* monoclinic Cs2CeIBr5 (Cm): DFT-PBEsol volume per atom 38.1 Å³ per atom
* orthorhombic MnFe3Ni (Fmm2): DFT-PBEsol volume per atom 10.7 Å³ per atom
* monoclinic ordered SrMo0.5W1.5S6 (C2): DFT-PBEsol volume per atom 23.0 Å³ per atom
* orthorhombic ordered In0.5Ga0.5P0.5Sb0.5 (Pmm2): DFT (r2SCAN) volume per atom 27.1 Å³ per atom
* orthorhombic Cd2YAg (Imm2): DFT (r2SCAN) volume per atom 21.6 Å³ per atom
* orthorhombic La2CuPd5Ni4 (Cmmm): DFT (r2SCAN) volume per atom 16.4 Å³ per atom
* orthorhombic CuGa3AsPTe2 (I212121): DFT (r2SCAN) volume per atom 24.3 Å³ per atom
* demicheleite-(Cl) (BiSCl) (Pnma): PET-OMat-S+D3(BJ) (machine-learned potential) volume per atom 25.3 Å³ per atom [expt.: volume 25.33 Å³/atom (diffraction)]
* tetragonal ZnAl2SiAs4 (I-42m): SevenNet-0+D3(BJ) (machine-learned potential) volume per atom 22.2 Å³ per atom
* tetragonal BaZn2Si2 (I4/mmm): r2SCAN+SOC volume per atom 20.4 Å³ per atom
* InAlGaBP4 (Pm): SevenNet-l3i5 (machine-learned potential) volume per atom 19.4 Å³ per atom
* TaW2 (P21/m): DFT-PBEsol volume per atom 16.2 Å³ per atom
* monoclinic KAsF6 (C2/m): DFT (r2SCAN) volume per atom 15.0 Å³ per atom [expt.: KAsF6 (R-3): volume 14.17 Å³/atom (291 K, diffraction)]
* TaNbC2 (I41/amd): DFT-PBEsol volume per atom 11.0 Å³ per atom
* monoclinic ordered In0.2Ga0.6Al0.2Sb (Cm): DFT-PBEsol volume per atom 29.8 Å³ per atom
* tetragonal YBiSb4O8BrCl (I4mm): DFT (r2SCAN) volume per atom 16.3 Å³ per atom